{"formula": "SnPb3S2SeTe", "sg": "I4mm, tetragonal", "xc": "SCAN+rVV10", "remark": "doubtful: it includes the strain energy of another functional's geometry", "ΔHf [eV per atom]": -0.46}
{"formula": "ScCuOSe", "sg": "R-3m, rhombohedral", "xc": "PBEsol", "remark": "without LO-TO splitting", "highest-frequency Γ mode without LO–TO splitting [cm^-1]": 506}
{"formula": "L12 Pt3In", "case": "[110] axis strained uniaxially by -0.8%", "xc": "PET-OMAD-S (machine-learned potential)", "ΔE vs. the undeformed cell [meV atom⁻¹]": 0.597, "uniaxial normal stress (compression negative) [GPa]": -1.517}
{"formula": "Ca3SO6", "sg": "R-3", "xc": "RPA@r2SCAN", "ΔHf [eV per atom]": -2.42}
{"formula": "TiCo6Si5", "sg": "Cmmm", "case": "at 6 GPa", "xc": "r2SCAN+rVV10", "total magnetic moment per atom [μ_B/atom]": 0.50}
{"formula": "CsBaP", "sg": "P4/nmm, tetragonal", "xc": "r2SCAN+D4", "ΔHf [eV per atom]": -0.84}
{"formula": "NaPrRuH6", "sg": "P42/mmc", "xc": "PBEsol", "ρ [g/cc]": 4.989, "⟨dNN⟩ [Å]": 1.884, "unit-cell parameter a [Å]": 4.985, "lattice parameter c [Å]": 7.258}
{"formula": "MgPb3SnTe5", "sg": "R3m", "case": "R3m order with 29% unlike pairs", "xc": "PBEsol", "cell volume per atom [Å3/atom]": 31.4}
{"formula": "Hf2Mn", "sg": "I4/mmm", "xc": "PBEsol", "ΔHf [eV per atom]": -0.05}
{"formula": "Pb7SnSe8", "sg": "Fm-3m", "case": "+1% biaxial strain in the (001) plane", "xc": "HSE06", "cell volume per atom [Å3/atom]": 29.6}
{"formula": "Be3Zn3Se4Te2", "sg": "P3m1, trigonal", "xc": "r2SCAN", "cell volume per atom [Å3/atom]": 21.8}
{"formula": "TaCrIr6", "sg": "P4/mmm, tetragonal", "xc": "r2SCAN+SOC", "total magnetic moment per atom [μ_B/atom]": 0.21}
{"formula": "In2GaSb3", "sg": "C2/m, monoclinic", "case": "C2/m atomic arrangement", "xc": "PET-MAD-S 1.6 (machine-learned potential)", "Debye temperature from elastic constants [K]": 206.0}
{"formula": "C20H20S2", "sg": "P-1, triclinic", "xc": "r2SCAN", "remark": "doubtful", "hole conductivity effective mass (directional harmonic mean) [m₀]": 3.887}
{"formula": "ScInPbBr6", "sg": "P312, trigonal", "xc": "r2SCAN", "cell volume per atom [Å3/atom]": 36.4}
{"formula": "Co2CuIn2", "sg": "I4/mmm, tetragonal", "xc": "PBEsol", "total magnetic moment per atom [μ_B/atom]": 0.60}
{"formula": "In2B2Al3As7", "sg": "R3m, rhombohedral", "case": "-1% (0001) biaxial strain", "xc": "LDA", "ΔE vs. the undeformed cell [meV atom⁻¹]": 2.146, "mean in-plane stress (negative in compression) [GPa]": -1.553}
{"formula": "VPd3", "sg": "P63/mmc, hexagonal", "case": "-0.75% (0001) biaxial strain", "xc": "PBEsol", "cell volume per atom [Å3/atom]": 13.9, "expt.": "unstrained VPd3 (I4/mmm): volume = 14.34 Å³/atom (diffraction)"}
{"formula": "CoAg2Cu2", "sg": "I4/mmm, tetragonal", "xc": "mTASK", "DOS near EF (about ±0.2 eV) [states/eV per atom]": 0.373, "spin polarization around the Fermi energy [%]": -33.79, "maximum atom-resolved spin moment [μB]": 2.013}
{"formula": "C17H10N5O8Te4", "sg": "P-1, triclinic", "xc": "r2SCAN+D3(BJ)", "remark": "doubtful: the cell isn't fully relaxed", "cell volume per atom [Å3/atom]": 12.6}
{"formula": "Ca2WInO6", "sg": "Fm-3m", "case": "at 6 GPa", "xc": "r2SCAN", "unit-cell parameter a [Å]": 7.980, "ρ [g/cc]": 6.205, "⟨dNN⟩ [Å]": 2.120, "shortest O–neighbor distance in the first coordination shell [Å]": 1.928, "longest O–X distance (X = first-shell neighbor) [Å]": 2.062, "relative change in volume ΔV/V0 [%]": -3.174}
{"formula": "La4Ni3PtO10", "sg": "P-1", "case": "-3% biaxial strain in the (001) plane", "xc": "HSE06", "maximum atom-resolved spin moment [μB]": 1.719, "ΔE vs. the undeformed cell [meV atom⁻¹]": 17.59, "mean in-plane stress (negative in compression) [GPa]": -7.149}
{"formula": "Zn3SiS2F6", "sg": "P-3m1", "xc": "SevenNet-l3i5+D3(BJ) (machine-learned potential)", "ΔHf [eV per atom]": -1.95}
{"formula": "cubic spinel zinc gallate", "case": "[001] axis strained uniaxially by +0.8%", "xc": "r2SCAN", "electron band mass [m₀]": 0.26}